Simulation summary

At the PBEsol level, KLaHfTiO6 in Pmm2 (+2.4% biaxial strain in the (100) plane) (remark: doubtful) shows a harmonic average of the effective mass of holes over crystal directions of 1.855 m_0 and an elastic strain energy of 12.27 meV per atom.

According to PBE, Mn3Ga in #11 ((010)-plane biaxial strain: +1%) has a lattice parameter along the a axis of 5.084 Å, a unit-cell parameter b of 4.201 Å, a c of 5.368 Å, a mass per unit volume of 7.709 g/cm^3, an avg. NN distance r_NN of 2.495 Å and a d_min(Ga–first shell) of 2.542 Å. Measurements on unstrained Mn3Ga (tetragonal, I4/mmm) find a density of 7184 kg/m³, or 7.184 g/cm³ (300 K, from X-ray cell).

At the EAM (force field) level, TiNiCu in #107 (uniaxially strained by -1% along [110]) (remark: doubtful: it relaxed to a cell whose proportions differ from the given one's by over 8%) shows an elastic strain energy of 0.430 meV per atom and a σ (uniaxial, tension positive) of -0.985 GPa.

At the GW (G0W0@PBE) level, GaB3P4 in #215 shows a computed lowest direct band-gap energy E_dir of 1.054 eV.

According to SevenNet-l3i5 (machine-learned potential), In2GaPAs2 in Cm (-1% biaxial strain in the (001) plane) has an elastic strain energy of 1.641 meV per atom and an average in-plane normal stress (+ tensile, − compressive) of -0.996 GPa.

At the PBEsol level, cuprite dicopper oxide shows an atomic volume of 12.8 Å3/atom. Measurements on it find a volume of 12.97 Å³/atom (diffraction).

According to r²SCAN, anti-CdI2-type tungsten hemicarbide ((0001)-plane biaxial strain: -0.8%) has a N(E) within ~0.2 eV of E_F of 0.466 states/eV per atom, a mean Fermi velocity ⟨v_F⟩ of 7.117 10⁵ m/s, an elastic strain energy of 2.088 meV per atom and an average in-plane normal stress (+ tensile, − compressive) of -3.398 GPa.

According to rVV10, perovskite potassium tantalum oxide (uniaxially strained by -3% along [111]) (remark: doubtful) has a harmonic average of the effective mass of holes over crystal directions of 1.518 m_0.

According to PBE, Hf4S7Se in #160 has a B_0 of 42 GPa.

According to r²SCAN, TaMnCoAl in #216 (uniaxially strained by +1.5% along [110]) (remark: doubtful: it includes the strain energy of another functional's geometry) has an elastic strain energy of 6.364 meV per atom.

At the PBE level, W2Ti2S3Se5 in #6 (remark: doubtful: it includes the strain energy of another functional's geometry) shows a heat of formation of -0.81 eV atom⁻¹.

At the PET-MAD-S 1.6+D3(BJ) (machine-learned potential) level, cubic Ba2BiTaO6 (uniaxially strained by -1.5% along [001]) shows an elastic strain energy of 3.043 meV per atom and a σ (uniaxial, tension positive) of -4.207 GPa.

According to vdW-DF-C09, LiSiNO in #29 has an electron effective mass of 0.48 m_0.

According to PET-OMat-S (machine-learned potential), Ti2NbAl5 in #25 ((100)-plane biaxial strain: -3%) has an atomic volume of 15.7 Å3/atom.

At the SevenNet-l3i5 (machine-learned potential) level, RuCoNi2 in C2/m shows a softest optical mode frequency at q = 0 (negative if unstable) of 102.9 cm-1.

At the MACE-MPA-0 (machine-learned potential) level, Pt2IrIn in #123 (remark: without LO-TO splitting) shows a highest phonon wavenumber at q = 0 (without LO–TO splitting) of 170 cm-1.

At the PBEsol level, copper in #225 shows a stiffness matrix element C44 of 92.12 GPa, a ν (Hill average) of 0.341, a speed of sound (longitudinal, polycrystalline) of 5.122 km s⁻¹, a polycrystalline transverse sound velocity of 2.515 km s⁻¹ and an elastic Debye temperature θ_D of 374.2 K. In the lab, it shows a C44 of 75 GPa (from elastic measurements), a Poisson's ratio of 0.34 (fcc, 293 K), a longitudinal speed of sound of 4.76 km/s (293 K, ultrasonic), a transverse speed of sound of 2.26 km/s (293 K, isotropic solid) and a Debye temperature of 315 K (fcc, 298 K).

According to PBE+D3(BJ), B6N5Sb in Amm2 has an atomic volume of 10.4 Å3/atom.

At the PBEsol level, TiTaGe2Si2 in F222 shows an atomic volume of 14.8 Å3/atom.

At the EAM (force field) level, MoWCo6 in #187 shows an atomic volume of 12.2 Å3/atom.

According to r²SCAN, PtIn2 in #225 has an atomic volume of 22.0 Å3/atom. Experimentally, it has a volume of 21.48 Å³/atom (diffraction).

According to PBEsol, LuYAl2O6 in #155 ((10-10)-plane biaxial strain: +1.5%) has a c of 12.74 Å.

According to r²SCAN, Cd4Cr2O7 in P63/mmc has a maximum atom-resolved spin moment of 3.060 μ_B.

At the MACE-MPA-0 (machine-learned potential) level, TiTaO4 in #115 shows an atomic volume of 10.5 Å3/atom.

According to WC, LiInSnSb2 in P-4m2 has a softest optical mode frequency at q = 0 (negative if unstable) of 29.96 cm-1.

According to GLLB-SC, HfZrSnSe6 in #156 (ε_biax = +2% in the (0001) plane, all other strains zero) has a computed lowest direct band-gap energy E_dir of 1.580 eV.

At the PBEsol level, PtAgCu2 in P2/m (+2% biaxial strain in the (001) plane, other dimensions held) shows an avg. NN distance r_NN of 2.662 Å, a d_min(Pt–first shell) of 2.662 Å and a longest center-to-vertex distance in the Pt coordination polyhedron of 2.820 Å.

According to LDA, zirconium monosulfide in #129 (ε_biax = +2% in the (100) plane, all other strains zero) has a N(E) within ~0.2 eV of E_F of 0.596 states/eV per atom, a mean Fermi velocity ⟨v_F⟩ of 5.740 10⁵ m/s, an elastic strain energy of 12.53 meV per atom and an average in-plane normal stress (+ tensile, − compressive) of 5.550 GPa.

At the r²SCAN level, Li2TiMoO6 in #123 (pressurized to 20 GPa) (remark: doubtful) shows a N(E) within ~0.2 eV of E_F of 0.042 states/eV per atom.

At the GW (G0W0@PBEsol) level, Hg2Zn2S3Se in #156 shows a computed bandgap of 0.74 eV.

At the HSE06 level, MgCd2CoO4 in #156 (remark: not the ground state) shows a magnetic moment of 0.38 μB per atom.

According to r²SCAN+rVV10, WReS4 in P-6m2 (at 2 GPa) has a N(E) within ~0.2 eV of E_F of 0.561 states/eV per atom.